First-principles data

Within DFT-r2SCAN, LaCoTeO6 (P312) is found to have a net magnetization of 0.0 μB/atom.

YBe2(BO3)2(OH)·H2O (P1, No. 1) was studied in r2SCAN+rVV10, where its calculated density equals 2.92 g cm⁻³, its signed distance to the hull of all other phases (positive above) equals 36 meV per atom and its cohesive energy (E_coh) equals 5.93 eV per atom.

Within DFT-r2SCAN, a Rb2ZnSiTe4(110) slab (I-42m, No. 121) (remark: may be polar) is found to have a surface formation energy of 0.7 J/m^2.

ZnNi4O8 (P63mc, No. 186) was studied in r2SCAN+U, where its net magnetization equals 0.2 μB/atom.

Within r2SCAN+rVV10, CsSbTe4 (C2/c, No. 15) is found to have a volume per atom of 41 Å³/atom.

Within DFT-r2SCAN, FeNiP6 (C2/m, No. 12) is found to have a ΔHf of -0.4 eV per atom.

Within DFT-r2SCAN, the (102) surface of TaGeSi (I4mm) is found to have a surface formation energy of 1.9 J/m^2.

Within DFT-r2SCAN, SiB4O8 (C2, No. 5) is found to have a calculated density of 3.14 g cm⁻³, a signed distance to the hull of all other phases (positive above) of 55 meV per atom and a cohesive energy (E_coh) of 6.61 eV per atom.

Sb2SiO5 (C2/c, No. 15) was studied in r2SCAN+rVV10, where its calculated bandgap energy equals 3.7 eV.

Ca3Zn3Sb4 (I-43d) was studied in DFT-r2SCAN, where its volume per atom equals 25 Å³/atom.

Within DFT-HSE06, ZnGaON (P3m1) is found to have a calculated minimum direct band gap of 2.65 eV, a calculated energy gap including spin-orbit interaction of 2.64 eV, a calculated density of 5.90 g cm⁻³ and a signed distance to the hull of all other phases (positive above) of -5 meV per atom.

Within r2SCAN+rVV10 with the gap of HSE06, with independent particles, BiMnSbO6 (P312, No. 149) is found to have a film extinction coefficient at 193 nm of 1.32 and a Re(ñ) of the film at 193 nm of 2.40.

Within DFT-r2SCAN, ScZrN2 (I41/amd) is found to have a ΔHf of -2.1 eV per atom.

Within DFT-r2SCAN, K3Na3CaMn12Ga4As12Te4 (P-3m1, No. 164) is found to have a calculated density of 4.40 g cm⁻³ and a cohesive energy (E_coh) of 3.21 eV per atom.

Within phonons alone in r2SCAN, at 300 K, Sc2Nb2SnC3 (P63/mmc) is found to have a r2SCAN electron mean free path at 300 K of 8.5 nm.

Within DFT-r2SCAN, AlSCl (P213, No. 198) is found to have a modulus of elasticity in shear of 7 GPa and an elastic modulus of 15 GPa.

Within DFT-HSE06, LaAlN2 (C2/c, No. 15) is found to have a calculated bandgap energy of 2.5 eV.

Within DFT-r2SCAN, a TiCr2SiB4(103) slab (Pmmm, No. 47) is found to have a surface formation energy of 2.3 J/m^2.

Ni2Be3Si (P3m1, No. 156) was studied in DFT-r2SCAN, where its bulk modulus K equals 182 GPa.

CuAl2-type Ta2Ni (I4/mcm, No. 140) was studied in r2SCAN, Reuss's bound at 300 K, where its r2SCAN-calculated K_Reuss at 300 K equals 225.9 GPa.

Within PBEsol+U+V (U and V by linear response), Fe5O6 (P21/c, No. 14) (element: Fe) is found to have a band gap calculated with PBEsol+U+V of 2.78 eV.

GaAl(BO3)2 (P2/c) was studied in DFT-r2SCAN, where its ΔHf equals -2.6 eV per atom.

Within DFT-HSE06, AcVO4 (P21/c, No. 14) is found to have a calculated bandgap energy of 5.4 eV.

Within an optimally tuned hybrid with spin-orbit coupling, PbAl2O4 (P21, No. 4) is found to have a calculated bandgap energy of 5.5 eV.

Na2NiTiO4 (P2/m, No. 10) was studied in DFT-r2SCAN, where its lowest Γ-point optical vibrational wavenumber equals -97 1/cm.

Experiment gives TiO2 (Pbca) a volume of 10.72 Å³/atom (diffraction). Within DFT-HSE06, TiO2-OI (Pbca) is found to have a volume per atom of 10 Å³/atom.

Mg2CdGa2Sb2Se3 (Imm2, No. 44) was studied in DFT-r2SCAN, where its bulk modulus K equals 50 GPa.

Within HSEsol, LiBiS2 (Fd-3m, No. 227) is found to have a net magnetization of 0.0 μB/atom.

Ta3B4 (Immm, No. 71) was studied in isotropic Eliashberg theory in r2SCAN, where its isotropic Eliashberg Tc equals 0.3 K.

Experiment gives BP (F-43m) a refractive index of 3.25 (at 589 nm). Within HSE06, of the electrons alone, at long wavelengths, zinc-blende BP is found to have a birefringence of 0.000 and an optical index n of 2.889.

Within DFT-r2SCAN, β-Y2Si2O7 (C2/m, No. 12) is found to have a net magnetization of 0.0 μB/atom.

Within Boltzmann equation in PET-OMat, on a structure that the potential relaxed and DFT didn't, K2BiNi3O8 (P21/c, No. 14) (temperature: 300) is found to have an average lattice thermal conductivity at 300 K from the Boltzmann transport equation with a machine-learned potential of 1.23 W/m·K, a lattice thermal conductivity (LTC) along the highest-LTC direction, MLFF-based BTE, 300 K of 1.68 W/m·K, a Boltzmann-transport lattice thermal conductivity κl along the poorest-conducting direction at 300 K from a machine-learned force field of 0.40 W/m·K, a ratio of maximum to minimum directional lattice thermal conductivity at 300 K from the Boltzmann transport equation with a machine learning interatomic potential of 4.22, a directionally averaged lattice thermal conductivity κL of the isotopically pure crystal at 300 K from the phonon BTE with an ML potential of 1.24 W/m·K and a mean ratio of phonon linewidth to phonon frequency at 300 K from the Boltzmann equation with MLIP force constants of 3.70 %.